SnZnCu₂S₃Se (space group Cc) by r2SCAN -> volume 21 Å³ per atom
Ga₂CuPS₂ (space group I4̄m2), +3% uniaxial deformation along [001] by HSE06 -> volume 20 Å³ per atom
β-Ga2Se3 (space group Cc), -2% uniaxial strain along [001] by r2SCAN -> volume 25 Å³ per atom; vs observed: unstrained Ga2Se3 (Cc): volume 24.56 Å³/atom (diffraction)
MgRu₂Nb (space group Fm3̄m) by HSE06 -> volume 15 Å³ per atom
Ge₃Sn₄C₃ (space group R3m) by PBEsol -> volume 19 Å³ per atom
NiFe₃ (space group Immm) by PBEsol -> volume 11 Å³ per atom
SnPb2STe2 (space group C2/m), C2/m order by PET-OMat-S (machine-learned potential) -> volume 32 Å³ per atom
Ba4Hf3O10 (space group I4/mmm), -2% uniaxial strain along [001] by HSE06 -> volume 15 Å³ per atom
AuIrBa₂ (space group R3m) by r2SCAN -> volume 39 Å³ per atom
GaAu₃Mn (space group P2₁/m), non-spin-polarized by HSE06 -> volume 16 Å³ per atom
BiMnO₃ (space group Pm3̄m) by r2SCAN -> volume 12 Å³ per atom
Sn₂Pb₄S₃Se₃ (space group Cm), (100) biaxial strain, ε = -1.5% by PBEsol -> volume 26 Å³ per atom
Mo₂CrVC₂N₂ (space group P3̄m1) by MACE-MPA-0 (machine-learned potential) -> volume 9 Å³ per atom
Cd₂Mg₂SSe₃ (space group P3m1) by LDA -> volume 25 Å³ per atom
Al₂CuRu (space group P4/mmm) by PET-OMat-S (machine-learned potential) -> volume 13 Å³ per atom
RuBaPF (space group P4/nmm), +1% uniaxial deformation along [100] by PBEsol -> volume 19 Å³ per atom
Sn₃AuPd₅ (space group P6₃/mcm), at 7.5 GPa by r2SCAN -> volume 16 Å³ per atom
B₂Br₃I₃ (space group Pm) by r²SCAN+D3(BJ) -> volume 36 Å³ per atom
Na2Ba2UO2S4 (space group P-1), +4.5% biaxial strain in the (001) plane by r2SCAN -> volume 25 Å³ per atom; vs observed: unstrained Na2Ba2UO2S4 (P-1): volume 22.92 Å³/atom (100 K, diffraction)
C₁₆H₁₀HgN₄S₄ (space group C2), at 2 GPa by rVV10 -> volume 11 Å³ per atom; vs observed: C16H10HgN4S4 (C2) at ambient pressure: volume 12.51 Å³/atom (105 K, diffraction)
VSTe (space group R3̄m) by rev-vdW-DF2 -> volume 21 Å³ per atom
Na3Mn2BiO6 (space group C2) by SevenNet-0 (machine-learned potential) -> volume 13 Å³ per atom
In₂Au₂Sr (space group P4/nmm) by r2SCAN -> volume 25 Å³ per atom; vs observed: In2Au2Sr (Pnma): volume 24.10 Å³/atom (273 K, diffraction)
chalcostibite copper antimony disulfide, at 1.5 GPa by r2SCAN -> volume 20 Å³ per atom; vs observed: CuSbS2 (Pnma) at ambient pressure: volume 20.69 Å³/atom (diffraction)
MAX-phase GaV₂C, -0.5% uniaxial deformation along [11̄00] by PET-MAD-S 1.6 (machine-learned potential) -> volume 12 Å³ per atom
Sn₃Pb₄S₇ (space group Imm2) by r2SCAN -> volume 26 Å³ per atom
CaF2 (space group Fm-3m), -1.5% biaxial strain in the (110) plane by SCAN+rVV10 -> volume 13 Å³ per atom; vs observed: unstrained CaF2 (Fm-3m): volume 13.58 Å³/atom (diffraction)
lanthanum yttrium oxide (space group R3̄), ordering with R3̄ symmetry, 61% of pairs unlike by HSE06 -> volume 16 Å³ per atom
ZnSn₄PbSe₆ (space group P2/m) by MS-PBEl -> volume 27 Å³ per atom
Bi4P2Se3 (space group P-3m1) by r²SCAN+D3(BJ) -> volume 27 Å³ per atom
Sn₂NiAg₄Au (space group Amm2) by SevenNet-0 (machine-learned potential) -> volume 18 Å³ per atom
xenon difluoride (space group I4/mmm), +1.5% uniaxial deformation along [001] by LDA -> volume 18 Å³ per atom